Computed values

SevenNet-0 (machine-learned potential) gives orthorhombic intermetallic Ti3NbIr4Co4 [#44] a heat of formation of -0.49 eV/atom.
PBEsol predicts that a (001)-oriented surface of tetragonal zirconium tantalum nitride (Zr4TaN4) [#87] (t_film = 6.9 Å) has a work function of 3.09 eV.
HSE06 predicts that a (100)-oriented surface of tetragonal lanthanum ruthenium germanide (LaRuGe3) [#107] (t_film = 4.4 Å) has a work function of 4.29 eV.
PBEsol gives C-site P (site 2 of 3) in monoclinic Hf4Zr3C3N4 [#8] (1 out of 9) a ΔE_sub of 1.11 eV.
PBEsol predicts that a thin film exposing the (110) face of intermetallic Ti4CuZn (≈10 Å thick, Cu → Ni substitution at the outermost Cu sites) has a net magnetization of 0.19 Bohr magnetons per atom.
r2SCAN+rVV10 gives orthorhombic intermetallic ZrRu [#63] a heat of formation of -0.57 eV/atom. When ZrRu (Pm-3m) is measured, the formation enthalpy is -137 kJ/mol (calorimetry).
GAM gives an isolated sheet of ordered Sb2S0.5Te2.5 a calculated width of the largest electronic gap close to EF of 0.522 eV and a calculated energy gap between occupied and unoccupied states of 0.522 eV.
HSE06 gives a (100)-oriented surface of triclinic nickel tin arsenide (Ni8SnAs2) [#2] (t_film = 8.2 Å) a work function of 4.78 eV.
HSE06+D3(BJ) gives an isolated sheet of monoclinic ordered Sn0.6Ge0.4SSe [#8] (1L) (remark: doubtful) a CBM depth below vacuum of 5.20 eV.
r2SCAN predicts that monoclinic Sr2GeO4 [#11] has a mean atomic volume of 15.8 Å^3/atom.
PBEsol predicts that a neutral Mo vacancy in NbWMoCo5 [Amm2] (32-atom cell, from the pure elements) has an E_form of 1.23 eV.
r2SCAN+rVV10 predicts that a (100)-oriented surface of monoclinic BaMnAs2O8 [#12] (t_film = 12.1 Å) (remark: not the ground state) has a surface energy of 1.54 J/m^2.